| Formula | Space group | System | Theory | Remark | Result | measured |
|---|---|---|---|---|---|---|
| cubic MgZrPdAg | F-43m | - | r2SCAN | - | D(E) averaged from about 0.2 eV below to about 0.2 eV above EF 0.731 states/eV per atom; avg. Fermi velocity vF 4.289 10⁵ m/s; Hill shear modulus 32.85 GPa; polycrystalline Young's modulus (Hill) 90.04 GPa; elastic tensor component C11 146.3 GPa; elastic tensor component C12 100.5 GPa | - |
| rhombohedral V6C3B | R3 | lattice parameters set to V6C3N values | vdW-DF-C09 | - | calculated band gap 0.00 eV | - |
| orthorhombic Al4As3Sb | I2_12_12_1 | - | WC | - | formation energy -0.36 eV atom⁻¹ | - |
| tetragonal NbWPd8 | P4/m | - | optB88-vdW | doubtful: it includes the strain energy of another functional's geometry | formation energy -0.23 eV atom⁻¹ | - |
| D03 Fe3Si | - | under uniaxial strain of -3% in the [111] direction | HSE06 | - | D(E) averaged from about 0.2 eV below to about 0.2 eV above EF 0.230 states/eV per atom; near-EF spin polarization 1.80 %; largest on-site spin moment 2.932 μB | unstrained Fe3Si (D03, Fm-3m): ordered moment 2.3 μB (for Fe, B site, approximate, neutron diffraction) |
| hexagonal TiPdGe | P-62m | - | vdW-DF3-opt2 | - | D(E) averaged from about 0.2 eV below to about 0.2 eV above EF 0.502 states/eV per atom | - |
| IrRu8 | I4/mmm | on the lattice of IrCu8 | r2SCAN | - | D(E) averaged from about 0.2 eV below to about 0.2 eV above EF 0.827 states/eV per atom | - |
| monoclinic ZnTlGaSe2Te2 | C2 | - | PBEsol | - | atomic volume 28.9 Å³/atom | - |
| wurtzite-stannite MgCu2SiS4 | - | biaxially strained by +0.5% in the (001) plane | r2SCAN | - | atomic volume 18.7 Å³/atom | unstrained MgCu2SiS4 (Pmn21): volume 18.83 Å³/atom (293 K, diffraction) |
| tetragonal Ti5Au | P4/mmm | - | PBEsol | - | atomic volume 16.6 Å³/atom | - |
| orthorhombic Fe3B | Pnma | biaxially strained by +2% in the (010) plane | HSE06 | - | net magnetic moment μ 1.93 μB per atom | - |
| Cs2RbAsF6 | Fm-3m | +2.4% biaxial strain in the (110) plane, other dimensions held | PBEsol | - | calculated minimum direct energy gap 4.439 eV | - |
| orthorhombic CrSiO3 | Pmma | 120° magnetic spiral | HSE06 | - | largest on-site spin moment 3.658 μB; relative energy (ferromagnetic start = 0) -49.15 meV per Cr atom | - |
| Pt3ZrTeSe7 | P3m1 | at 1 GPa | GFN1-xTB (tight binding) | doubtful: it relaxed to a cell whose proportions differ from the given one's by over 8% | atomic volume 19.9 Å³/atom | - |
| tetragonal Au4MnTe4 | I-42m | - | AM05 | - | net magnetic moment μ 0.44 μB per atom | - |
| HfCdGa2 | P4/mmm | - | r2SCAN | without LO-TO splitting | ω_max(Γ) 194 cm^-1 | - |
| PbFe4As10O22 | P-1 | -0.5% biaxial strain in the (001) plane | HSE06 | not the ground state | calculated band gap 2.50 eV | - |
| YCr2Ga2 | I4/mmm | - | PBEsol | - | atomic volume 16.9 Å³/atom | - |
| monoclinic SnPt4Te10 | C2/m | at 3 GPa | r2SCAN+D3(BJ) | - | D(E) averaged from about 0.4 eV below to about 0.4 eV above EF 0.350 states/eV per atom | - |
| hexagonal Mg4Pt2GaSn | P-6m2 | under uniaxial strain of +0.5% in the [1-100] direction | PBEsol | - | atomic volume 18.5 Å³/atom | - |
| rhombohedral Pb7S3Se3Te | R3m | biaxially strained by -1% in the (0001) plane | r2SCAN | - | lattice constant a 4.299 Å; c-axis length 75.20 Å; density 7.909 g/cm3; mean nearest-neighbour distance 3.039 Å; shortest bond length from Te to its first coordination sphere 3.211 Å; longest Te–neighbour distance in the first coordination sphere 3.211 Å | - |
| Mn2Co3GaS8 | R-3m | - | PBEsol | not the ground state | net magnetic moment μ 0.64 μB per atom | - |
| monoclinic MnSbS2Br | C2/m | -3% (001) biaxial strain, out-of-plane dimension fixed | r2SCAN | - | mean nearest-neighbour distance 2.541 Å; shortest bond length from Sb to its first coordination sphere 2.501 Å; longest Sb–neighbour distance in the first coordination sphere 2.947 Å | - |
| monoclinic Pt5PdS12 | C2/m | under uniaxial strain of +0.8% in the [100] direction | rev-vdW-DF2 | - | atomic volume 19.2 Å³/atom | - |